DFT results

- Nb₃WO₈ in #10, uniaxial [010] strain of -1%: DFT (PBEsol) distance from O to its farthest first-shell neighbor 2.073 angstrom, strain averaged over the two transverse directions 0.275 %
- AlSb in #205: PET-MAD-S 1.6 (machine-learned potential) enthalpy of formation -0.1 eV per atom [observed: AlSb (F-43m): formation enthalpy -50.4 kJ/mol]